* orthorhombic ZrVMo2Si4 (Pmm2, orthorhombic): PBE D_calc 6.013 g/cm³, mean distance to the closest neighbouring atom 2.562 Å, unit-cell parameter a 3.013 Å, b 7.842 Å, c lattice constant 5.218 Å, mean distance d_avg of the 12 nearest atoms from the V site 2.824 Å
* monoclinic LuScTa2O8 (P2, monoclinic): PBEsol smallest first-neighbour distance of scandium 2.095 Å, distance from Sc to its farthest first-shell neighbor 2.185 Å
* Si5C4Ge (Cm), -0.5% uniaxial strain along [100]: PET-OMAD-S (machine-learned potential) V/N 11.9 Å^3/atom
* tetragonal YSc2P3 (P4/mmm, tetragonal): PET-MAD-S 1.6 (machine-learned potential) softest optical mode frequency at q = 0 (negative if unstable) 67.71 cm⁻¹
* ferroelectric lithium metatantalate: PBEsol unit-cell parameter a 5.140 Å, c lattice constant 13.77 Å, D_calc 7.460 g/cm³, mean distance to the closest neighbouring atom 1.940 Å, smallest first-neighbour distance of lithium 2.039 Å, distance from Li to its farthest first-shell neighbor 2.279 Å [observed: a = 5.153, c = 13.755 Å (rhombohedral), density = 7.45 g/cm³ (3m, single crystal)]
* NiAs-type titanium monoarsenide (P6_3/mmc, hexagonal), +1.6% biaxial (0001) strain at constant perpendicular cell length: PET-MAD-S 1.6 (machine-learned potential) (remark: without LO-TO splitting) highest-frequency Γ mode without LO–TO splitting 247 cm⁻¹
* 2H-indium monoarsenide, -3% biaxial (0001) strain at constant perpendicular cell length: GFN1-xTB (tight binding) (remark: without LO-TO splitting) highest-frequency Γ mode without LO–TO splitting 260 cm⁻¹ [observed: InAs (P63mc): highest zone-centre phonon = 217.2 cm⁻¹ (nanostructure, 78 K, Raman scattering)]
* hexagonal MoZrSe4 (P-6m2, hexagonal): GFN1-xTB (tight binding) (remark: doubtful: it relaxed to a cell whose proportions differ from the given one's by over 8%) V/N 22.0 Å^3/atom